First-principles data

LiGaO2 (Pna2_1, #33), r2SCAN-optimized structure / QSGW with the vertex / computed direct gap Eg^dir: 7.34 eV [measured: band gap = 5.6 eV (powder, optical band gap)]
CsCuZrS3 (Cmcm) / vdW-DF3-opt2 / a: 3.760 Å / unit-cell edge length b: 15.238 Å / cell parameter along the c axis: 9.789 Å [measured: a = 3.781 Å (single crystal, 293 K, single-crystal X-ray diffraction, on the paper's own axes)]
Heusler Co2MnSn / PBEsol / volume: 12.8 Å³ per atom [measured: volume = 13.57 Å³/atom (diffraction)]
Na2Te (Fm-3m, #225) / HSE06 / computed energy band gap: 2.88 eV
NaCl-type CaTe / MS2 / shear modulus (isotropic average): 25.7 GPa / polycrystalline Young's modulus E: 63.3 GPa / isotropic Poisson ratio ν: 0.231 / stiffness matrix element C11: 90.3 GPa / stiffness matrix element C12: 13.7 GPa / stiffness matrix element C13: 13.7 GPa
ZrSnS3 (Pnma) / PET-MAD, harmonic, on a structure that the potential relaxed and DFT didn't (remark: without LO-TO splitting) / highest phonon wavenumber at q = 0 (without LO–TO splitting): 335 cm⁻¹ [measured: highest zone-centre phonon = 331.5 cm⁻¹ (single crystal, 5 K, Raman)]
Tl2Hg3Te4 (C2/c, #15), using the r2SCAN-rVV10 relaxed structure / HSE06 with spin-orbit coupling / computed direct gap Eg^dir: 1.12 eV [measured: optical gap = 0.9 eV (at an unstated temperature)]
CaAlSiN3 (Cc, #9), r2SCAN-optimized structure / r2SCAN0 / computed direct gap Eg^dir: 5.80 eV [measured: CaAlSiN3 (orthorhombic, Cmc21): band gap = 4.91 eV]
monoclinic Fe4Al13 / r²SCAN / ΔHf: -0.22 eV/atom
LaOs4Sb12 (Im-3, #204) / HSE06 / net spin moment: 0.04 μB per atom
Mn3Si (Fm-3m, #225) / RPBE / μ_spin(Mn): 2.60 μB [measured: ordered moment = 1.72 μB (D0_3, for Mn, 4.2 K, C site)]
orthorhombic perovskite NdScO3 / revPBE+D3 (remark: 4f levels left out) / computed direct gap Eg^dir: 4.42 eV [measured: NdScO3 (Pnma): band gap = 5.52 eV (film, ellipsometry)]